crystal; symmetry; case; observed; method; remark; formation enthalpy [eV per atom]
tetragonal molybdenum iron boride (Mo2FeB2); No. 127; -; -; SevenNet-0 (machine-learned potential); -; -0.5
HfPt2Se3Te3; Cm; -; -; MS1; doubtful: it includes the strain energy of another functional's geometry; -0.6
Rb2TeO2F4; I4/m; -; -; LDA; doubtful: it includes the strain energy of another functional's geometry; -2.3
Ba5BiPO2; Cm; -; -; PBEsol+D3(BJ); doubtful: it includes the strain energy of another functional's geometry; -1.8
triclinic La2PdAuAg4; No. 1; ordered P1 structure with 33% unlike-atom pairs; -; SOGGA; doubtful: it includes the strain energy of another functional's geometry; -0.3
L12 triiron aluminide; No. 221; -; Fe3Al (Fm-3m): formation enthalpy -78 kJ/mol (assessed experimental data); LDA; -; -0.2
tetragonal Co2PtPdSi2; No. 115; -; -; HSE06; -; -0.4
Cr2C; I4/mcm; -; -; MACE-MPA-0 (machine-learned potential); -; 0.0
monoclinic AlSBr; No. 11; -; -; r²SCAN+D3(BJ); -; -1.4
tetragonal barium iron niobate (Ba2FeNbO6); No. 123; initialized in the P4/mmm phase; -; r2SCAN; -; -2.9
Sn2Sc2Te5; P-3m1; -; -; rev-vdW-DF2; -; -0.8
B2 RhGa; -; -; formation enthalpy -146 kJ/mol (give or take 0.024, by direct synthesis calorimetry); PET-OMat-S (machine-learned potential); -; -0.7
trigonal HgZn5S5Se; No. 156; -; -; PET-MAD-S 1.6 (machine-learned potential); -; -0.8
trigonal IrNi3Ag6Al2; No. 156; -; -; r²SCAN+rVV10; -; 0.2
orthorhombic VW2MoSe8; No. 44; -; -; rev-vdW-DF2; -; -0.6
tetragonal CdSnSTe; No. 123; -; -; PBEsol; -; -0.3
orthorhombic Ni7Ge4; No. 44; -; -; r2SCAN; -; -0.3
hexagonal strontium nickelate (SrNiO3); No. 186; -; -; PBEsol; -; -1.8
trigonal Ta2VSiC4; No. 156; -; -; PET-OMAD-S (machine-learned potential); -; 0.1
monoclinic MgTi2N; No. 12; -; -; HSE06; doubtful: it includes the strain energy of another functional's geometry; -1.0
tetragonal Rb2SrCdP2; No. 115; -; -; vdW-DF3-opt2; -; -0.6
trigonal MnAs2O6; No. 162; -; -; RPA@r²SCAN; -; -1.7
Ti3Ge; Pm-3n; -; -; PBEsol; -; -0.5
Ba6NiZn; P-31c; -; -; r2SCAN; -; 0.0